Calculations on InAlN2 in Pmn21 with PBE yield a volume per atom of 13.1 A^3/atom.

With PET-OMat-S (machine-learned potential), we obtain for Co2PtNiAl4 in P4/mmm a volume per atom of 12.5 A^3/atom.

Calculations on LiN3Si2 in Cmc2_1 with PET-OMat-S (machine-learned potential) yield a volume per atom of 9.9 A^3/atom.

With MACE-MPA-0 (machine-learned potential), we obtain for CdLi3 in Pm-3m a volume per atom of 18.4 A^3/atom.

With PBEsol, we obtain for ordered Si0.5Ge0.5O2 in P6_3mc a volume per atom of 18.9 A^3/atom.

Calculations on AsGeMgP in I2_12_12_1 with PBE yield a volume per atom of 24.0 A^3/atom.

With PET-OMat-S (machine-learned potential), we obtain for Al12W in Im-3 a volume per atom of 16.8 A^3/atom.

Calculations on AgMn2Ni in P4/mmm with MACE-MPA-0 (machine-learned potential) yield a volume per atom of 14.6 A^3/atom.

Calculations on Cd8SSe4Te3 in R3m with Stillinger-Weber (force field) yield a volume per atom of 29.6 A^3/atom.

With PBEsol, we obtain for Cd2GaIn3S8 in C2 a volume per atom of 24.3 A^3/atom.

Calculations on Ge2N4Si in P2_1/m with PBEsol yield a volume per atom of 11.7 A^3/atom.

With SevenNet-0 (machine-learned potential), we obtain for InN3Sc2 in Immm a volume per atom of 12.0 A^3/atom.

With SevenNet-0 (machine-learned potential), we obtain for O4TaW in I4_1md (remark: doubtful: it relaxed to a cell whose proportions differ from the given one's by over 8%) a volume per atom of 12.6 A^3/atom.

With rigid-ion Morse (force field), we obtain for O3Sc2 in P-3m1 a volume per atom of 11.7 A^3/atom. Experiment gives O3Sc2 (Ia-3) a volume of 11.92 Å³/atom (diffraction).

With PBE, we obtain for 1T-PtTe2 a volume per atom of 26.8 A^3/atom. As measured, it has a volume of 24.43 Å³/atom (diffraction).

With SevenNet-l3i5 (machine-learned potential), we obtain for In2Ga4PSb3As2 in Pm a volume per atom of 28.1 A^3/atom.

Calculations on In8SSe5Te2 in Pm with PBE+D3(BJ) yield a volume per atom of 30.5 A^3/atom.

Calculations on AlGa2Ta in I-4m2 with PET-OMat-S (machine-learned potential) yield a volume per atom of 16.0 A^3/atom.

With PET-OMat-S (machine-learned potential), we obtain for Li5TlIn in R3m a volume per atom of 18.7 A^3/atom.

With MACE-MPA-0 (machine-learned potential), we obtain for orthorhombic CMo2 a volume per atom of 12.4 A^3/atom.

Calculations on face-centered cubic Pd with revTPSS yield a volume per atom of 14.6 A^3/atom. Experiment gives it a volume of 14.75 Å³/atom (diffraction).

Calculations on lautite (AsCuS) in Pnma with PBEsol yield a volume per atom of 18.9 A^3/atom. Measurements on it find a volume of 19.35 Å³/atom (298 K, diffraction).

With r²SCAN, we obtain for NaLaTi2O6 in P4/mmm a volume per atom of 11.7 A^3/atom.

Calculations on AlB3N4 in P3m1 with PBE yield a volume per atom of 7.1 A^3/atom.

With MACE-MPA-0 (machine-learned potential), we obtain for C5N3Nb4Ta3V in Cm a volume per atom of 11.2 A^3/atom.

With SevenNet-l3i5 (machine-learned potential), we obtain for AsB2Sb in P3m1 a volume per atom of 15.8 A^3/atom.

With MACE-MPA-0 (machine-learned potential), we obtain for FeSe in P63/mmc a volume per atom of 16.0 A^3/atom. As measured, it has a volume of 17.06 Å³/atom (diffraction).

Calculations on bcc Fe in Im-3m with MEAM (force field) yield a volume per atom of 11.7 A^3/atom. In experiments on it, the volume is 11.78 Å³/atom (298 K, diffraction).

With Stillinger-Weber (force field), we obtain for ordered Hg0.8Zn0.2Te in P1 a volume per atom of 32.6 A^3/atom.

Calculations on O2Si in Cc with non-SCC DFTB (tight binding) yield a volume per atom of 14.3 A^3/atom. When it is measured, the volume is 14.74 Å³/atom (diffraction).

With PBE, we obtain for CsGeI3 in P4/mbm a volume per atom of 43.3 A^3/atom. Experiment gives CsGeI3 (R3m) a volume of 42.79 Å³/atom (293 K, diffraction).

With MACE-MPA-0 (machine-learned potential), we obtain for LaRhSn in P-62m a volume per atom of 23.3 A^3/atom.